{"compound": "Ni3O8Zn2", "space_group": "P63mc", "system": "neutral Ni-on-Zn antisite (6-fold site), simulation box of 26 atoms", "method": "DFT (r2SCAN)", "average outward relaxation of the first-neighbor shell around the defect [Å]": -0.057, "maximum atomic displacement in the host lattice [Å]": 0.076}
{"compound": "α-quartz SiO2", "space_group": "P3121", "system": "(0001) surface, 7.3 Å film", "method": "DFT (PBE)", "conduction band minimum below the vacuum level [eV]": 4.89, "measured": "SiO2 (amorphous): electron affinity = 0.9 eV (298 K)"}
{"compound": "MoO5W(0 1 0) surface", "space_group": "Amm2", "system": "9.3 Å thick film", "method": "DFT (PBEsol)", "vacuum work function [eV]": 4.00}
{"compound": "Cd8SSe6Te", "space_group": "F-43m", "method": "DFT (PBE)", "electron effective mass [m_e]": 0.05}
{"compound": "YAgO2", "space_group": "P63/mmc", "system": "N substituting for O, 1 in 16", "method": "vdW-DF-C09", "remark": "doubtful: it includes the strain energy of another functional's geometry", "ΔE_sub [eV]": 4.82}
{"compound": "BrClHf2N2", "space_group": "R3m", "system": "2D sheet, thickness 1 layer", "method": "DFT (LDA)", "computed energy gap [eV]": 2.08}
{"compound": "NbO4W(1 0 0) surface", "space_group": "Cmmm", "system": "10.4 Å thick film", "method": "DFT (LDA)", "vacuum work function [eV]": 4.79}
{"compound": "BrCdI3Sn", "space_group": "Cm", "method": "DFT (LDA)", "electron effective mass [m_e]": 0.38}
{"compound": "TlIn", "space_group": "Imma", "system": "(110) surface, 5.6 Å film", "method": "DFT (PBE)", "surface energy γ [J m⁻²]": 0.27}
{"compound": "monoclinic GaInO3(1 0 0) surface", "system": "6.4 Å thick film", "method": "PET-OMat-S (machine-learned potential)", "surface energy γ [J m⁻²]": 0.37}
{"compound": "Ge3Hf3N8", "space_group": "Imm2", "system": "O incorporated on the N sublattice (next to 2 Ge and 2 Hf), 1 out of 16", "method": "DFT (r2SCAN)", "unit-cell edge length a [Å]": 5.955, "b lattice parameter [Å]": 6.307, "cell parameter along the c axis [Å]": 8.972, "average nearest-neighbor distance at the 4-coordinate dopant site [Å]": 2.144, "volumetric strain based on volume per atom [%]": 0.446}
{"compound": "Rh2O3(II)-type indium(III) oxide", "system": "Ga incorporated on the In sublattice, Ga doping level: 12.5%", "method": "HSE06@PBE", "computed largest spacing between adjacent energy levels near the Fermi level [eV]": 2.526, "computed energy gap between occupied and unoccupied states [eV]": 2.526, "measured": "undoped In2O3 (cubic bixbyite, Ia-3): band gap = 2.9 eV (indirect)"}
{"compound": "HfZrSe2Te2", "space_group": "P2/m", "system": "neutral Zr-on-Hf antisite, 24-atom cell", "method": "PBE+D3(BJ)", "DOS near EF (about ±0.4 eV) [states/eV per atom]": 0.253}
{"compound": "Se5Te", "space_group": "P1", "system": "neutral H interstitial, 36-atom simulation cell, Te-rich chemical potentials", "method": "MACE-MPA-0+D3(BJ) (machine-learned potential)", "remark": "doubtful: it relaxed to a cell whose proportions differ from the given one's by over 8%", "ΔEf [eV]": 0.09}
{"compound": "Al3GaN2P2", "space_group": "Cmc21", "method": "DFT (PBE)", "enthalpy of mixing ΔH_mix from the P63mc end members Al3GaN4 and Al3GaP4 [meV/atom]": 171.6}
{"compound": "HgMn2S3(1 0 0) surface", "space_group": "Imm2", "system": "8.1 Å thick film", "method": "revPBE", "remark": "doubtful: it includes the strain energy of another functional's geometry", "surface energy γ [J m⁻²]": 0.37}
{"compound": "MgPbSe3Sn3Te2", "space_group": "Cm", "method": "DFT (PBE)", "average nearest-neighbor distance around Pb (CN = 6) [Å]": 3.151, "average nearest-neighbor distance around Sn (CN = 6) [Å]": 3.123}
{"compound": "I6K4Pb", "space_group": "Pbam", "method": "PET-OMat-S+D3(BJ) (machine-learned potential)", "ΔEf [eV per atom]": -1.51}
{"compound": "WC-type niobium nitride(11-20) surface", "system": "5.9 Å thick film", "method": "DFT (PBE)", "average nearest-neighbor distance [Å]": 2.119, "slab thickness d between the centres of the outermost atoms [Å]": 4.234, "separation of the closest pair of atoms [Å]": 2.057}
{"compound": "BaS2Sn(0 1 0) surface", "space_group": "P21/c", "system": "6.0 Å thick film", "method": "PET-OMAD-S+D3(BJ) (machine-learned potential)", "surface energy γ [J m⁻²]": 0.46}
{"compound": "rock-salt hafnium nitride", "space_group": "Fm-3m", "system": "neutral N self-interstitial, simulation box of 32 atoms", "method": "DFT (LDA)", "DOS near EF (about ±0.4 eV) [states/eV per atom]": 0.282}
{"compound": "BiSb3S3Te3", "space_group": "Cm", "method": "MACE-MPA-0+D3(BJ) (machine-learned potential)", "volume per atom [Å³ per atom]": 28.1}
{"compound": "molybdenum", "method": "DFT (LDA)", "volume per atom [Å³ per atom]": 15.0, "measured": "volume = 15.58 Å³/atom (diffraction)"}
{"compound": "MoSe4Te4W3", "space_group": "Cm", "method": "PBE+D3(BJ)", "unit-cell edge length a [Å]": 27.32, "b lattice parameter [Å]": 3.388, "cell parameter along the c axis [Å]": 5.859, "conventional unit-cell parameter β [deg]": 102.2}
{"compound": "aluminum", "system": "neutral O interstitial, simulation box of 27 atoms", "method": "DFT (LDA)", "DOS near EF (about ±0.4 eV) [states/eV per atom]": 0.382}
{"compound": "S2Te2TiW", "space_group": "P-6m2", "system": "neutral W vacancy, pure-element reservoirs, 24-atom supercell", "method": "PET-OMat-S (machine-learned potential)", "remark": "doubtful: it includes the strain energy of another functional's geometry", "ΔEf [eV]": 5.47}
{"compound": "Hf3O8Zr", "space_group": "I-42m", "system": "Y incorporated on the Hf sublattice (site 2 of 2), 1 out of 12", "method": "PET-OMat-S+D3(BJ) (machine-learned potential)", "ΔE_sub [eV]": 1.30}
{"compound": "potassium chloride(1 1 0) surface", "system": "11.3 Å thick film", "method": "DFT (PBE)", "surface energy γ [J m⁻²]": 0.26, "measured": "KCl (Fm-3m): mean surface energy = 0.11 J/m² (298 K)"}
{"compound": "In5GaPSbAs4", "space_group": "Cm", "method": "SevenNet-l3i5 (machine-learned potential)", "incompressibility [GPa]": 47}
{"compound": "YScIn2N4", "space_group": "R-3m", "system": "O substituting for N (next to 3 In and 3 Sc), 1 in 16", "method": "DFT (r2SCAN)", "computed largest spacing between adjacent energy levels near the Fermi level [eV]": 2.040, "computed energy gap between occupied and unoccupied states [eV]": 0.000}
{"compound": "HgZn3S4", "space_group": "P3m1", "system": "(11-20) surface, 9.6 Å film", "method": "DFT (PBEsol)", "E_vac − E_VBM [eV]": 5.80}
{"compound": "S4SnTi", "space_group": "P2/m", "system": "2D sheet, thickness 1 layer", "method": "PBE+D3(BJ)", "remark": "doubtful", "vacuum work function [eV]": 6.30}